Computed values

Compound & Symmetry & Functional & Computed band gap [eV] & measured \\
\hline
MnO16Sn7 & No. 148 & r²SCANh & 3.07 & Sn0.875Mn0.125O2 (rutile (cassiterite), P42/mnm): optical gap 3.55 eV (doped, film, 300 K, optical absorption) \\
orthorhombic bismuth triselenide & - & HSE06 & 1.53 & Bi2Se3 (tetradymite type, R-3m): band gap 0.28 eV \\